Simulation summary

Calculations on NbNiSi (No. 129) with HISS+SOC yield a density of states within about 0.2 eV of the Fermi level of 0.569 states/eV per atom.
Calculations on MgZr2Rh (No. 99) with HISS (remark: without LO-TO splitting) yield a top optical phonon of 291 cm⁻¹.
With PBEsol+DMFT, we obtain for TaMnRu2 (No. 123) a largest lasting moment of a d shell in the paramagnet of 3.496 μB and a largest instantaneous moment of a d shell of 3.684 μB.
Calculations on Ba2InPO6 (No. 225) with HSE06 yield a volume of 12.2 Å³ per atom.
Calculations on aluminum vanadate (No. 63) with G0W0+BSE yield a binding energy of the lowest direct exciton of 1.284 eV, an energy of the lowest bright exciton of 4.238 eV and a refractive index at 589 nm with excitons of 2.021.
With HSE06, we obtain for Rb2PdF3Br (No. 38) a calculated band gap of 3.16 eV.
With GGA-PBEsol, we obtain for Y4AsBi3 (No. 65) a volume of 28.6 Å³ per atom.
With LDA, we obtain for SrPd2GeP (I4mm) an energy of formation of -0.85 eV per atom.
With LDA, we obtain for Cu3Au-type Ni3In (+1% uniaxial strain along [110]) a calculated band gap of 0.00 eV. In the lab, unstrained Ni3In (P63/mmc) shows a band gap of 0 eV (a metal, no gap).
With r²SCAN, we obtain for silver hexafluorotantalate (No. 166) a static permittivity of 14.9.
With PET-OMat-S (machine-learned potential), we obtain for TiMoCo6 (No. 123) a volume of 11.4 Å³ per atom.
With r2SCAN+D3(BJ)-ATM, we obtain for LiTaSe3 (No. 161) a hole mass (harmonic mean over directions) of 0.459 m_e.